- SnSi7 (space group P-43m, cubic), +1% biaxial strain in the (001) plane: MS2 computed direct band gap 0.553 eV
- Li2CdGeO4 (space group C2/m, monoclinic): r²SCAN computed direct band gap 2.782 eV
- In4GaAlP6 (space group Cm), +2.25% shear strain between [001] and [010]: HSE06@PBE computed direct band gap 1.738 eV
- InGaAl2P4 (space group R3m, rhombohedral), -1% biaxial strain in the (0001) plane: HSE06 computed direct band gap 2.307 eV
- BaGeZr2O6 (space group Pmm2): HSE06@PBE computed direct band gap 4.736 eV
- CsNaF2 (space group P4/mmm, tetragonal): PBE computed direct band gap 4.145 eV
- Ca3AsP (space group Pm-3m): r2SCANh computed direct band gap 1.065 eV
- NaMgP (space group P63mc, hexagonal): HSE06@PBE computed direct band gap 1.684 eV
- pyrochlore Cd2Ta2O7, +3% uniaxial strain along [110], other dimensions held: HSE06@PBE computed direct band gap 3.905 eV
- MgNb2O6 (space group P-421m): PBE computed direct band gap 2.598 eV; vs lab value: MgNb2O6 (Pbcn): optical gap 4.2 eV (single crystal, 15 K, optical absorption edge)
- 2H-WSe2 (space group P63/mmc): HSE06@PBE computed direct band gap 1.982 eV; vs lab value: smallest direct gap 1.78 eV (2H, single crystal, 117 K, A exciton series limit, n = 2 to 5, thickness above 200 nm, exciton absorption series)
- MgSn2O3 (space group P21/m, monoclinic), +2.4% uniaxial strain along [010], other dimensions held: PBE+D3(BJ) computed direct band gap 1.281 eV
- HfZr2O6 (space group P-3m1, trigonal): LDA computed direct band gap 3.600 eV
- TiSiO4 (space group Cmmm), +1% uniaxial strain along [001]: PBE computed direct band gap 1.056 eV
- Y2ScAlO6 (space group P4/mmm, tetragonal): mBJ computed direct band gap 3.509 eV
- γ-P3N5 (space group Imm2), -2.4% biaxial strain in the (001) plane: HSE06@PBE computed direct band gap 4.662 eV
- CaCNBi (space group R3m, rhombohedral): revPBE (remark: doubtful: it relaxed to a cell whose proportions differ from the given one's by over 8%) computed direct band gap 1.780 eV
- HfZr3S8 (space group P1, triclinic): PBE0@PBE computed direct band gap 2.686 eV
- BaZnOSe (space group Pm, monoclinic): PW91 computed direct band gap 1.082 eV
- CsCdCl3 (space group R-3m, rhombohedral), on the lattice of CsMnCl3: PW91 computed direct band gap 3.320 eV; vs lab value: unstrained CsCdCl3 (P63/mmc): optical gap 4.75 eV (optical absorption)
- Cs2RbAsBr6 (space group Fm-3m): HSE06@PBE computed direct band gap 3.708 eV
- cubic PbZrO3 (space group Pm-3m, cubic): AM05 computed direct band gap 2.409 eV
- SiO2 (space group P6422, hexagonal), +1.5% uniaxial strain along [1-100]: HSE06@PBE computed direct band gap 7.652 eV; vs lab value: unstrained SiO2 (P42/mnm): optical gap 8.75 eV (single crystal, 290 K, optical absorption threshold)
- YGe2SbTe5 (space group P3m1, trigonal), at 4 GPa: HSE06@PBE (remark: doubtful: the step to a band edge, which was taken from another method's bands, may not hold here) computed direct band gap 0.493 eV